Simulation summary

ZnTeF6 in No. 148
functional: r²SCAN
average volume per atom: 14.4 Å³ per atom

LaSn2Sb in P4/mmm
functional: r²SCAN+rVV10
average volume per atom: 27.5 Å³ per atom

Cr2PaTiO8 in No. 119
functional: r²SCAN+U
average volume per atom: 12.0 Å³ per atom

Ba2Ge3Si in No. 69
functional: r²SCAN
average volume per atom: 28.0 Å³ per atom

Hf2FeCoIr2Al2 in P-4m2
functional: r²SCAN
average volume per atom: 14.7 Å³ per atom

Sc4SbSe2 in No. 63
functional: r²SCAN
average volume per atom: 22.3 Å³ per atom

CaAg2Ge in No. 36
functional: r²SCAN
average volume per atom: 20.6 Å³ per atom

LaNi3Cu9 in No. 12
functional: r²SCAN
average volume per atom: 13.0 Å³ per atom

RbSrInTe3 in No. 63
functional: r²SCAN+rVV10
average volume per atom: 39.0 Å³ per atom

NiVO4 in No. 74
functional: r²SCAN+U
average volume per atom: 9.9 Å³ per atom

Li2RhCl6 in P21/c
functional: r²SCAN
average volume per atom: 21.7 Å³ per atom

Pt3Ge2 in Pnma
functional: r²SCAN
average volume per atom: 16.1 Å³ per atom
experimental value: volume = 15.83 Å³/atom (diffraction)

CaPtP in No. 187
functional: r²SCAN
average volume per atom: 19.9 Å³ per atom

AuPaI6 in No. 2
functional: r²SCAN+rVV10
average volume per atom: 40.9 Å³ per atom

K2NaScI6 in R3
functional: r²SCAN+rVV10
average volume per atom: 39.8 Å³ per atom

Y6NiGe2 in No. 189
functional: r²SCAN
average volume per atom: 25.2 Å³ per atom